Simulation summary

* Nb2AuC (#166), ε_biax = +1% in the (10-10) plane: PBEsol (remark: without LO-TO splitting) ω_max(Γ) 669 1/cm
* WAlO4 (#12), applied [100]–[010] shear of +4.5%: PET-MAD-S 1.6+D3(BJ) (machine-learned potential) (remark: without LO-TO splitting) ω_max(Γ) 901 1/cm
* alpha-Ti (#194), applied [11-20]–[1-100] shear of +3%: MEAM (force field) (remark: without LO-TO splitting) ω_max(Γ) 257 1/cm
* La2PSb (#123), cell parameters taken from La2AsSb: r2SCAN (remark: without LO-TO splitting) ω_max(Γ) 152 1/cm
* Sr2TiO3F2 (#129): SevenNet-l3i5 (machine-learned potential) (remark: without LO-TO splitting) ω_max(Γ) 855 1/cm
* 1T-PtS2, ε_biax = -1.5% in the (10-10) plane: r2SCAN+D3(BJ) (remark: without LO-TO splitting) ω_max(Γ) 349 1/cm; vs experiment: PtS2 (P-3m1): highest zone-centre phonon = 343 cm⁻¹ (film, Raman)
* IO2F (#9), +3% (010) biaxial strain, out-of-plane dimension fixed: HSE06+D3(BJ) (remark: doubtful: it relaxed to a cell whose proportions differ from the given one's by over 8%; without LO-TO splitting) ω_max(Γ) 923 1/cm
* Ta5C2Ge2Sn (R3m): PET-MAD-S 1.6 (machine-learned potential) (remark: without LO-TO splitting) ω_max(Γ) 698 1/cm
* CsBrCl2 (#166): HISS (remark: without LO-TO splitting) ω_max(Γ) 290 1/cm
* Sn3Se4TeS (Cm): rVV10 (remark: without LO-TO splitting) ω_max(Γ) 251 1/cm
* XA-type Fe2CoSi, ε_biax = +1.5% in the (001) plane: PET-OMat-S (machine-learned potential) (remark: without LO-TO splitting) ω_max(Γ) 315 1/cm
* CaSc2ZrO6 (R3): PBEsol (remark: without LO-TO splitting) ω_max(Γ) 651 1/cm
* TiS3 (#63), ε_biax = -1.5% in the (010) plane: rVV10 (remark: without LO-TO splitting) ω_max(Γ) 529 1/cm; vs experiment: unstrained TiS3 (P21/m): highest zone-centre phonon = 559 cm⁻¹ (298 K, Ag mode, Raman)
* B3As2Sb (Imm2), +2.4% biaxial strain in the (010) plane: r2SCAN (remark: without LO-TO splitting) ω_max(Γ) 662 1/cm
* VCrIr3Mn3 (#187), +1% uniaxial strain parallel to [11-20]: PBEsol (remark: without LO-TO splitting) ω_max(Γ) 293 1/cm
* FeB-type TiSi (#62), +1.6% (100) biaxial strain, out-of-plane dimension fixed: PET-MAD-S 1.6 (machine-learned potential) (remark: without LO-TO splitting) ω_max(Γ) 422 1/cm
* SrAs2Sc2O7 (#155): MACE-MPA-0 (machine-learned potential) (remark: without LO-TO splitting) ω_max(Γ) 797 1/cm
* Ba2CuZn (R3m): PBEsol (remark: without LO-TO splitting) ω_max(Γ) 150 1/cm
* SnMg3O4 (#115): MACE-MPA-0 (machine-learned potential) (remark: without LO-TO splitting) ω_max(Γ) 553 1/cm
* CuAsTe (#164): PET-OMat-S (machine-learned potential) (remark: without LO-TO splitting) ω_max(Γ) 236 1/cm
* Ba2GaAl (#160), +4.5% (0001) biaxial strain, out-of-plane dimension fixed: PET-OMat-S (machine-learned potential) (remark: without LO-TO splitting) ω_max(Γ) 219 1/cm
* Cd2Zn4SOTe4 (#5): SevenNet-0+D3(BJ) (machine-learned potential) (remark: without LO-TO splitting) ω_max(Γ) 316 1/cm
* Mg2SeTe (R-3m), -0.5% uniaxial strain along [1-100]: SOGGA11 (remark: without LO-TO splitting) ω_max(Γ) 316 1/cm
* Sn2Ge2SSe3 (#160), +1.5% uniaxial strain parallel to [11-20]: r2SCAN (remark: without LO-TO splitting) ω_max(Γ) 237 1/cm